In experiments on Cu2MnGeS4 (Pmn21), the band gap is 1.9 eV and the ordered moment is 4.3 μB (for Mn, neutron diffraction). At the HISS level, Cu2MnGeS4 (space group Pmn21) shows a computed largest eigenvalue gap in the neighborhood of the Fermi level of 2.277 eV, a computed occupied-unoccupied gap of 2.277 eV and a maximum local spin moment of 4.479 μB. According to HSE, RaSrHfSnO6 (space group F-43m) has a computed largest eigenvalue gap in the neighborhood of the Fermi level of 5.560 eV and a computed occupied-unoccupied gap of 5.560 eV. According to r2SCAN+rVV10, a neutral Hf vacancy in half-Heusler RhHfAs (space group F-43m) (24-atom cell) has a computed largest eigenvalue gap in the neighborhood of the Fermi level of 0.308 eV and a computed occupied-unoccupied gap of 0.000 eV. Experimentally, MgCr2O4 (Fd-3m) has an optical gap of 1.95 eV (nanostructure, diffuse reflectance). At the HSE level, a neutral O vacancy (next to 4 Cr) in MgCr2O4 (magnesium chromite) (space group Cmcm) (42-atom cell) (remark: not the ground state) shows a computed largest eigenvalue gap in the neighborhood of the Fermi level of 1.738 eV, a computed occupied-unoccupied gap of 1.738 eV, a net spin magnetic moment per cell of 36 μB and a maximum local spin moment of 2.585 μB. At the DFT-LDA level, gamma-calcium sulphate (space group P6_422) shows a computed largest eigenvalue gap in the neighborhood of the Fermi level of 5.623 eV and a computed occupied-unoccupied gap of 5.623 eV. Measurements on undoped Sb2SeTe2 (R-3m) find a band gap of 0.34 eV (296 K, optical transmission). At the LMBJ level, As substituting for Sb in tetradymite-type Sb2SeTe2 (space group R-3m) (12.5% As) shows a computed largest eigenvalue gap in the neighborhood of the Fermi level of 0.312 eV and a computed occupied-unoccupied gap of 0.312 eV. Measurements on undoped GeO2 (rutile, P42/mnm) find a band gap of 4.6 eV. According to r2SCAN0, B replacing Ge in tetragonal germanium oxide (12.5% B) (remark: doubtful) has a computed largest eigenvalue gap in the neighborhood of the Fermi level of 2.785 eV. At the DD-r2SCANH level, K2BC3N3 (space group Fdd2) (remark: doubtful) shows a computed largest eigenvalue gap in the neighborhood of the Fermi level of 5.195 eV. At the DD-PBE0 level, a neutral O vacancy (site 1 of 8) in ZnCdGeO4 (space group Cm) (28-atom cell) shows a computed largest eigenvalue gap in the neighborhood of the Fermi level of 2.210 eV and a computed occupied-unoccupied gap of 2.210 eV. Experiment gives undoped TeO3 (VF3-type rhombohedral (phase I, beta-TeO3), R-3c) a band gap of 3.25 eV (powder). According to QSGW, Se replacing Te in TeO3 (tellurium trioxide) (space group R-3c) (1 in 8) has a computed largest eigenvalue gap in the neighborhood of the Fermi level of 3.909 eV and a computed occupied-unoccupied gap of 3.909 eV. According to DD-PBE0, Al4CdAs4S (space group R3m) has a computed largest eigenvalue gap in the neighborhood of the Fermi level of 2.295 eV and a computed occupied-unoccupied gap of 2.295 eV. According to revM11, a neutral S antisite on the Se site (site 2 of 3) in Zn4Cd3S4Se3 (space group R3m) (42-atom cell) has a computed largest eigenvalue gap in the neighborhood of the Fermi level of 6.856 eV and a computed occupied-unoccupied gap of 6.856 eV. According to HSE06+D3(BJ), Cl substituting for Se (site 6 of 6) in Ga3AlSe3S (space group P3m1) (1 in 18) (remark: doubtful: the cells may be in different spin or electronic states, so their differences needn't come from the stated change) has a computed largest eigenvalue gap in the neighborhood of the Fermi level of 1.068 eV. According to HSE, ThRu4P12 (space group Im-3) has a computed largest eigenvalue gap in the neighborhood of the Fermi level of 0.380 eV and a computed occupied-unoccupied gap of 0.380 eV. At the HSE level, a neutral Se antisite on the Pb site (site 1 of 2) in Pb4MgSe5 (space group C2/m) (30-atom cell) shows a computed largest eigenvalue gap in the neighborhood of the Fermi level of 0.819 eV and a computed occupied-unoccupied gap of 0.819 eV. According to r²SCAN, a neutral N vacancy (next to 2 Hf and 4 Sc) in HfSc6MgN8 (space group C2/m) (48-atom cell) has a computed largest eigenvalue gap in the neighborhood of the Fermi level of 0.376 eV and a computed occupied-unoccupied gap of 0.000 eV. According to HSE, BaSb2P (space group C2/m) has a computed largest eigenvalue gap in the neighborhood of the Fermi level of 0.327 eV and a computed occupied-unoccupied gap of 0.327 eV. According to N12-SX, Al3GaIn4N8 (space group Pm) has a computed largest eigenvalue gap in the neighborhood of the Fermi level of 2.242 eV and a computed occupied-unoccupied gap of 2.242 eV. According to HSE, Ba substituting for K in K2NaAlP2 (space group Ibam) (1 in 8) (remark: doubtful: the moment doesn't fit the electron count, so bands are partly filled on this k-mesh) has a computed largest eigenvalue gap in the neighborhood of the Fermi level of 1.957 eV, a computed occupied-unoccupied gap of 0.000 eV, a net spin magnetic moment per cell of 0.750 μB and a maximum local spin moment of 0.042 μB. According to HSE, Sc4C3 (space group I-43d) has a computed largest eigenvalue gap in the neighborhood of the Fermi level of 1.032 eV and a computed occupied-unoccupied gap of 1.032 eV. At the r2SCAN+D3(BJ)-ATM level, Br replacing S (site 3 of 5) in Sn3Zr2S5Se5 (space group P3m1) (1 in 15) (remark: doubtful: the moment doesn't fit the electron count, so bands are partly filled on this k-mesh) shows a computed largest eigenvalue gap in the neighborhood of the Fermi level of 0.559 eV and a computed occupied-unoccupied gap of 0.000 eV. According to HSE, Si replacing P in CrVO4-type PVO4 (1 in 6) (remark: not the ground state) has a computed largest eigenvalue gap in the neighborhood of the Fermi level of 1.420 eV, a computed occupied-unoccupied gap of 0.526 eV, a net spin magnetic moment per cell of 11 μB and a maximum local spin moment of 1.883 μB. According to HSE06+D3(BJ), Pt3MgO8 (space group R-3m) has a computed largest eigenvalue gap in the neighborhood of the Fermi level of 2.353 eV and a computed occupied-unoccupied gap of 0.048 eV. According to SCAN+rVV10, Bi substituting for Te (site 2 of 5) in Ga3AlSeTe5 (space group Cm) (1 in 15) has a computed largest eigenvalue gap in the neighborhood of the Fermi level of 0.872 eV and a computed occupied-unoccupied gap of 0.000 eV.